First-principles data

Within HSE06+D3, SrCrO4 [P21/c] is found to have a computed bandgap of 4.43 eV. Experimentally, it has a band gap of 2.44 eV (powder, UV-visible diffuse reflectance).
Within an optimally tuned hybrid with spin-orbit coupling, scheelite-type SrMoO4 [I41/a] (on the r2SCAN structure) is found to have a computed bandgap of 6.11 eV.
Within G₀W₀@PBE, I6 Pb5 S2 [C2/m, #12] (using the r2SCAN-rVV10 relaxed structure) is found to have a computed bandgap of 2.56 eV. When I6 Pb5 S2 (C2/m) is measured, the band gap is 1.73 eV (diffuse reflectance).
hashemite (BaCrO₄) was studied in HSEsol, where its computed bandgap equals 4.54 eV. Measurements on BaCrO4 (Pnma) find a band gap of 2.6 eV.
Sr-åkermanite (Sr2MgSi2O7) [P-421m] (on the r2SCAN structure) was studied in HISS, where its computed bandgap equals 7.25 eV. When it is measured, the optical gap is 7.29 eV (powder, 10 K, host exciton peak in synchrotron VUV excitation spectrum).
Within HSE06 with spin-orbit coupling, klockmannite CuSe (at the r2SCAN geometry) is found to have a computed bandgap of 0.00 eV.
Within r2SCANh, Na1 Sb1 [P2₁/c, #14] (using the r2SCAN-rVV10 relaxed structure) is found to have a computed bandgap of 1.10 eV. In experiments on it, the band gap is 0.82 eV.
orthorhombic perovskite NaMnF₃ was studied in vdW-DF3-opt2, where its computed bandgap equals 2.18 eV.